DFT results

formula & symmetry & system & experiment & method & remark & V/N [Å^3/atom] \\
\hline
Be2Zn2TeSe3 & Pm, #6 & -2% isotropic strain within the (100) plane & - & HSE & - & 20.6 \\
WTaPd4 & P4/mmm, #123 & - & - & SOGGA & - & 14.9 \\
ZrAl & P4/mmm, #123 & - & - & r²SCAN & - & 19.2 \\
ZrNbZn & I4mm, #107 & - & - & r²SCAN+SOC & - & 18.2 \\
Ag2Zr2Zn & I4/mmm, #139 & - & - & GGA-PBEsol & - & 18.0 \\
BeZnCd4S6 & Cm & - & - & GGA-PBEsol & - & 21.6 \\
CdHgS2 & P3m1 & - & - & GGA-PBEsol & - & 25.2 \\
La3CuSiSe7 & P63, #173 & - & - & r²SCAN & - & 25.7 \\
TeI3 & Cm, #8 & - & - & HSE06+D3 & - & 44.7 \\
InAl7N5AsP2 & Pm, #6 & uniaxially strained by +2% along [010] & - & SOGGA11 & - & 14.5 \\
AlB2-type HfB2 & - & - & volume = 9.90 Å³/atom (diffraction) & r²SCAN+rVV10 & - & 9.8 \\
MgHfN2 & R-3m, #166 & - & - & OFR2 & - & 11.0 \\
Sn2SiGeSe8 & P-1, #2 & - & - & rVV10 & doubtful: it relaxed to a cell whose proportions differ from the given one's by over 8% & 25.1 \\
SrRuTeO6 & P312, #149 & uniaxially strained by -2.4% along [0001] & - & HSE & - & 13.9 \\
AlB2-type ScB2 & - & +1.6% isotropic strain within the (0001) plane & unstrained ScB2 (P6/mmm): volume = 10.08 Å³/atom (diffraction) & PET-OMat-S (machine-learned potential) & - & 10.4 \\
Ga2AlP2Sb & I-4m2, #119 & under an applied pressure of 3 GPa & - & SCAN & - & 22.0 \\
In4GaSb5 & Imm2 & -2.4% biaxial strain in the (001) plane & - & r²SCAN & - & 33.0 \\
TlScF6 & R-3, #148 & - & - & GGA-PBEsol & doubtful: two programs disagree under PBEsol & 16.4 \\
CrMo3Ru2 & R-3m, #166 & +2.4% isotropic strain within the (11-20) plane & - & r²SCAN+SOC & - & 15.0 \\
ZnIn2TiO6 & R3, #146 & - & - & r²SCAN+D3(BJ) & - & 11.4 \\
C2BrNO & P-1, #2 & - & - & rVV10 & - & 18.4 \\
Mg2Pb4S5Se & Pmm2, #25 & - & - & r²SCAN & - & 24.3 \\
CaLaZn3In & P3m1, #156 & - & - & GGA-PBEsol & - & 23.0 \\
YPt3Ge & P4mm & - & - & r²SCAN & - & 18.6 \\